{"compound": "NbPd₇", "space_group": "Cmmm", "system": "spin-orbit: if heavy", "method": "linear response in r2SCAN", "λ": 0.19}
{"compound": "AgAu₇", "space_group": "Fm3̄m", "method": "linear response in r2SCAN", "λ": 0.21}
{"compound": "rock-salt VC", "space_group": "Fm-3m", "method": "linear response in r2SCAN", "λ": 0.98}
{"compound": "La₄P₂Cl₃", "space_group": "P3̄m1", "method": "linear response in r2SCAN", "λ": 0.49}
{"compound": "Ti₈ON₃", "space_group": "C2/m", "method": "linear response in r2SCAN", "λ": 0.76}
{"compound": "Ti₆GeC₄As", "space_group": "P6̄m2", "method": "linear response in r2SCAN", "λ": 0.32}
{"compound": "Zr₂TiC₃", "space_group": "P3̄m1", "method": "linear response in r2SCAN", "λ": 0.22}
{"compound": "Rh2Zn3", "space_group": "I4/mmm", "system": "spin-orbit: if heavy", "method": "linear response in r2SCAN", "λ": 0.237}
{"compound": "CaGe₃", "space_group": "I4/mmm", "experiment": "electron–phonon coupling constant 0.72 (by McMillan's formula, McMillan formula)", "method": "linear response in r2SCAN", "λ": 0.98}
{"compound": "LaNi₂Al₃", "space_group": "Cmcm", "method": "linear response in r2SCAN", "λ": 0.22}
{"compound": "ScTi4N5", "space_group": "C2/m", "method": "linear response in r2SCAN", "λ": 0.61}
{"compound": "CaMgAl₄", "space_group": "F4̄3m", "method": "linear response in r2SCAN", "λ": 0.52}
{"compound": "FeB-type titanium monoboride", "method": "linear response in r2SCAN", "λ": 0.29}
{"compound": "ZrCu₂Cd", "space_group": "Fm3̄m", "method": "linear response in r2SCAN", "λ": 0.25}
{"compound": "scandium monocarbide (ScC)", "space_group": "Pnma", "method": "linear response in r2SCAN", "λ": 0.42}
{"compound": "Ga2S", "space_group": "P-3m1", "method": "linear response in r2SCAN", "λ": 0.85}